When a (110)-oriented CrAu4 surface [#87] (9.3 Å slab) is calculated with DFT (PBE), the magnetic moment is 0.8 μ_B/atom.
We ran AM05 on CoCu [#123] and found that its magnetic moment is 0.9 μ_B/atom.
We ran DFT-LDA on a (100)-oriented Pd2Ni5 surface [#12] (12.0 Å slab) and found that its magnetic moment is 0.6 μ_B/atom.
In experiments on Fe0.75Co0.25 (alloy, Im-3m), the saturation moment per atom is 2.45 μB (magnetization). When Fe3Co [Cmmm] is calculated with DFT (PBEsol), the magnetic moment is 2.3 μ_B/atom.
When a (111)-oriented fcc nickel surface (4.1 Å slab) is calculated with DFT (PBE), the magnetic moment is 0.7 μ_B/atom.
We ran DFT-LDA on VPBr [#156] and found that its magnetic moment is 0.3 μ_B/atom.
When a (111) film of Cu (about 10 Å thick, with Ni for the outermost Cu) is calculated with DFT (PBEsol) (remark: doubtful), the magnetic moment is 0.1 μ_B/atom.
When a (010)-oriented slab of Ti2GaSi (film thickness ~10 Å, plane indexed on the ordered lattice, Cd replacing the outermost Ga atoms) is calculated with MS2, the magnetic moment is 0.3 μ_B/atom.
When a (100)-oriented FeCoB2 surface [#31] (7.5 Å slab) is calculated with DFT (PBEsol), the magnetic moment is 0.3 μ_B/atom.
We ran DFT (PBE) on ZnCdNi4O8 [F-43m] and found that its magnetic moment is 0.3 μ_B/atom.
When a (010)-oriented FeNi3B4 surface [#38] (5.7 Å slab) is calculated with DFT (PBE), the magnetic moment is 0.1 μ_B/atom.
Measurements on Fe2N (Pbcn) find a saturation moment per atom of 0.033 μB (ζ). We ran DFT (PBE) on orthorhombic diiron nitride and found that its magnetic moment is 1.0 μ_B/atom.
When Fe2CoNi2 [I4mm] is calculated with DFT (PBEsol), the magnetic moment is 1.6 μ_B/atom.
We ran r2SCAN meta-GGA on the (100) surface of CoPdGe [P4/nmm] (3.6 Å film) and found that its magnetic moment is 0.6 μ_B/atom.
We ran optB86b-vdW on MoCoSi [F-43m] and found that its magnetic moment is 0.2 μ_B/atom.
We ran PW91 on LiFe6Si2Ge2 [#160] and found that its magnetic moment is 0.8 μ_B/atom.
In experiments on FeGe (cubic B20, P213), the saturation moment per atom is 0.5 μB. We ran DFT-LDA on hexagonal iron monogermanide and found that its magnetic moment is 0.6 μ_B/atom.
We ran DFT (PBE) on the (001) surface of MnS2 [Pa-3] (11.0 Å film) and found that its magnetic moment is 0.7 μ_B/atom.
When Fe4Mn3Pt [#123] is calculated with DFT (PBE), the magnetic moment is 1.8 μ_B/atom.
When a (110)-oriented full-Heusler VCo2Si surface (8.0 Å slab) is calculated with DFT (PBE), the magnetic moment is 0.3 μ_B/atom.
We ran DFT-LDA on a (111)-oriented surface of awaruite (Ni3Fe) (8.1 Å slab) and found that its magnetic moment is 1.2 μ_B/atom.
We ran DFT-LDA on CoAg [P-6m2] and found that its magnetic moment is 0.8 μ_B/atom.
We ran PW91 on a (101)-oriented BaCo2As2 surface [#139] (3.7 Å slab) and found that its magnetic moment is 0.4 μ_B/atom.
We ran r2SCAN meta-GGA on Mn9Cu3CN2 [#164] and found that its magnetic moment is 1.9 μ_B/atom.